Within SevenNet-0 (machine-learned potential), alpha-GaAgO2 is found to have an average volume per atom of 12.6 Å3/atom. In the lab, GaAgO2 (Pna21) shows a volume of 13.59 Å³/atom (293 K, diffraction). Within r²SCAN, CrSrBaO4 [P21/m, monoclinic] is found to have an average volume per atom of 16.9 Å3/atom. In4AlP3Sb2 [I-4m2] was studied in PET-OMat-S (machine-learned potential), where its average volume per atom equals 29.0 Å3/atom. Within r²SCAN, inverse perovskite PbBa3O is found to have an average volume per atom of 33.1 Å3/atom. When it is measured, the volume is 32.54 Å³/atom (diffraction). PtAuAg2 [P-6m2] was studied in r²SCAN, where its average volume per atom equals 16.7 Å3/atom. Within r²SCAN+rVV10, lithiotantite (Ta3LiO8) is found to have an average volume per atom of 11.3 Å3/atom. When Ta3LiO8 (C2/c) is measured, the volume is 11.41 Å³/atom (diffraction). GaIn4P4Sb [Imm2, orthorhombic] was studied in r²SCAN, where its average volume per atom equals 26.3 Å3/atom. Within r²SCAN+D4, InAl2P3 [Cc] is found to have an average volume per atom of 21.9 Å3/atom. Ag3Pt2 [R-3m, rhombohedral] was studied in r²SCAN, where its average volume per atom equals 16.2 Å3/atom. BiSrAsS6 [P312, trigonal] was studied in HSE06, where its average volume per atom equals 25.6 Å3/atom. Within r²SCAN, MoCrY2CSi2 [Cm, monoclinic] is found to have an average volume per atom of 16.7 Å3/atom. hexagonal BaBr2 [P-62m, hexagonal] was studied in PET-OMat-S (machine-learned potential), where its average volume per atom equals 35.3 Å3/atom. In the lab, BaBr2 (Pnma) shows a volume of 33.90 Å³/atom (diffraction). Within PBEsol, Bi2CuK4Cs [R-3m, rhombohedral] is found to have an average volume per atom of 38.1 Å3/atom. V4ZnAlC2 [P-6m2] was studied in PET-OMat-S (machine-learned potential), where its average volume per atom equals 12.0 Å3/atom. Al3RhCa2 [P63/mmc, hexagonal] was studied in PET-OMat-S (machine-learned potential), where its average volume per atom equals 20.0 Å3/atom. Within HSE06, LuLiSTe [P3m1, trigonal] is found to have an average volume per atom of 25.6 Å3/atom.